Calculated properties

[rev-vdW-DF2] Ge2Ga2Se5 (P-3m1): cell volume per atom = 22.2 Å^3/atom
[DFT (PBEsol)] Li2MnN2 (P-3m1), -1.5% uniaxial strain along [1-100] (remark: without LO-TO splitting): highest Γ-point phonon frequency = 683 cm^-1
[DFT (PBE)] LaReZn2 (P4/mmm): Fermi-surface average of v_F = 3.172 10⁵ m/s
[DFT (PBEsol)] Ge2NPO (Cc, No. 9), +1.2% (001) biaxial strain: E(ε) − E(0) = 1.451 meV/atom, mean in-plane stress σ_∥ (positive = tensile) = 1.361 GPa
[DFT-LDA] ScZnAlO4 (R3m, No. 160) (remark: doubtful): hole effective mass (harmonic mean over directions) = 1.691 m_e
[DFT (PBEsol)] GaAlN2 (P3m1, No. 156), P3m1 atomic arrangement with 17% mixed pairs: energy measured from that of the P3m1 ordering with an unlike-pair fraction of 33% = -1.068 meV/atom
[DFT (PBEsol)] Fe2Co3Ni3 (R-3m, No. 166): magnetic moment = 1.51 μB per atom
[r2SCAN meta-GGA] B2 AuZn (Pm-3m): cell volume per atom = 15.7 Å^3/atom; vs measured: volume = 15.58 Å³/atom (diffraction)